Computed values

1. AlTaCSi (space group R3m): AM05 (remark: doubtful: it includes the strain energy of another functional's geometry) E_f -0.23 eV per atom
2. KNa3In4Te8 (space group P422): PBEsol+D3(BJ) (remark: doubtful: it includes the strain energy of another functional's geometry) E_f -0.58 eV per atom
3. Sn7S2Se5 (space group C2/m, No. 12): vdW-DF E_f -0.52 eV per atom
4. NiPtFe (space group P3m1, No. 156): PBEsol E_f -0.04 eV per atom
5. SnCdPAs (space group R3m, No. 160): PET-OMAD-S (machine-learned potential) E_f 0.01 eV per atom
6. SnIn (space group C2/m, No. 12): PBE (remark: doubtful: it includes the strain energy of another functional's geometry) E_f 0.05 eV per atom
7. SnGe2SiO8 (space group Pmmn): SCAN (remark: doubtful: it includes the strain energy of another functional's geometry) E_f -2.07 eV per atom
8. ZrHf2S4Te2 (space group C2/m, No. 12): PBE+D3(BJ) E_f -1.38 eV per atom
9. Al6As2PSb3 (space group P31m, No. 157): PBE E_f -0.30 eV per atom
10. ZrCo2Si2 (space group I4/mmm, No. 139): SevenNet-l3i5 (machine-learned potential) E_f -0.83 eV per atom
11. Ag4SrBaO4 (space group I-4m2, No. 119): PBEsol E_f -1.14 eV per atom
12. MgBaLi2As2O8 (space group P-3, No. 147): r2SCAN (remark: doubtful: it includes the strain energy of another functional's geometry) E_f -2.30 eV per atom
13. TiZrSi4 (space group Amm2, No. 38): PBEsol (remark: doubtful: it includes the strain energy of another functional's geometry) E_f -0.71 eV per atom
14. LuYLa2O6 (space group P3m1, No. 156): PBEsol E_f -3.53 eV per atom
15. Sn2CaBaO6 (space group I-42m, No. 121): MACE-MPA-0+D3(BJ) (machine-learned potential) E_f -2.45 eV per atom
16. In2SeS (space group Pmn21): PBEsol (remark: doubtful: it includes the strain energy of another functional's geometry) E_f -0.47 eV per atom
17. Ru2LaP2 (space group I4/mmm, No. 139): PBE E_f -1.04 eV per atom
18. BaAu2PbO4 (space group C2/m): r2SCAN (remark: doubtful: it includes the strain energy of another functional's geometry) E_f -1.15 eV per atom
19. Co2Fe2Mn (space group C2/m, No. 12): PBEsol E_f 0.06 eV per atom
20. MnP-type platinum monogermanide (space group Pnma, No. 62): SevenNet-l3i5 (machine-learned potential) E_f -0.49 eV per atom [experiment: formation enthalpy -0.4705 eV/atom (direct synthesis calorimetry)]
21. Cd6SeS2Te3 (space group P31m, No. 157): PBEsol E_f -0.46 eV per atom
22. NiFe3B4 (space group Pmn2_1, No. 31): PBEsol E_f -0.43 eV per atom
23. ZrSiS (zirconium silicon sulfide) (space group P4/nmm, No. 129): PBE E_f -1.22 eV per atom
24. α-PbO2-type tin dioxide (space group Pbcn, No. 60): r2SCAN (remark: doubtful: it includes the strain energy of another functional's geometry) E_f -1.88 eV per atom [experiment: SnO2 (tetragonal, P42/mnm): formation enthalpy -580.7 kJ/mol (298 K)]